Computed values

Al2InBN4 (P-42m), at 7.5 GPa | GGA-PBEsol | calculated band gap: 2.15 eV
LiRuF6 (R-3) | LAK | calculated band gap: 2.22 eV
PbSr4Te4Se (Cm) | DSH | calculated band gap: 2.56 eV
KGeSb (R3m) | PBEsol+D3(BJ) | calculated band gap: 0.23 eV
GaBAsSb (Pmm2), at 6 GPa | OFR2 | calculated band gap: 0.00 eV
LuLa3O6 (P3m1), at 10 GPa | DFT-LDA | calculated band gap: 3.74 eV
Zr2CO (Pmma), on the lattice of Zr2CN | HISS+SOC | calculated band gap: 0.00 eV
wurtzite beryllium oxide (P63mc) | HSE | calculated band gap: 9.53 eV [expt.: band gap 10.5 eV]
K4LiI5 (R-3m) | r²SCAN+SOC | calculated band gap: 4.20 eV
Pd3ZrSc2 (Immm) | r²SCAN | calculated band gap: 0.00 eV
B3As2Sb (I-4m2) | r²SCAN | calculated band gap: 0.99 eV
CuSrGe3 (I4mm) | HSE | calculated band gap: 0.00 eV
HfMoCo4 (F-43m) | HSE | calculated band gap: 0.00 eV
Au2ScMgSi2 (P-6m2) | r²SCAN | calculated band gap: 0.00 eV
MnPdSrSi2 (F222) | HISS | calculated band gap: 0.00 eV
AuNb3 (Pm-3n), +1.5% biaxial strain in the (111) plane | GGA-PBEsol | calculated band gap: 0.00 eV [expt.: unstrained AuNb3 (Pm-3n): band gap 0 eV (a metal, no gap)]
AlGaN2 (P-4m2), at 5 GPa | M05 | calculated band gap: 5.28 eV
Rh2CuSn (P4/mmm) | r²SCAN+SOC | calculated band gap: 0.00 eV
InKRb2Br4 (P2/m) | r²SCAN | calculated band gap: 3.43 eV
In3NiSr (Fmm2) | HSEsol | calculated band gap: 0.00 eV
ZnCd5O6 (P-4m2) | PBEsol0 | calculated band gap: 2.30 eV [expt.: ZnCd5O6 (alloy, Fm-3m): band gap 1.09 eV (film, ARPES)]
Cd4SSeTe2 (I-42m) | GGA-PBEsol | calculated band gap: 0.43 eV
WMoGa2O8F2 (P-4m2) | HSE | calculated band gap: 4.84 eV
Ga6InP7 (Imm2), +2.4% biaxial strain in the (001) plane, other dimensions held | HSE | calculated band gap: 2.09 eV
Al3SbAs2 (I-4m2) | DFT-LDA | calculated band gap: 1.09 eV
Zr3Li3Cu2 (P-62m) | HSE | calculated band gap: 0.00 eV
C49-titanium disilicide | DFT-LDA | calculated band gap: 0.00 eV [expt.: band gap 0 eV (C49, metallic, no gap)]
InLaTe2 (R3m), +2% uniaxial strain along [11-20] | HSE | calculated band gap: 1.01 eV
InLuKCsCl6 (R3), on the lattice of CsKScInCl6 | PBE0 | calculated band gap: 4.94 eV
Cu4TiAgPt4 (Pmmm), -3% biaxial strain in the (100) plane | r²SCAN | calculated band gap: 0.00 eV
CsC2O2 (C2/m), +2.4% uniaxial strain along [010] | HSE | calculated band gap: 4.23 eV
SnPd2Ag2Sb (P4mm) | r²SCAN | calculated band gap: 0.00 eV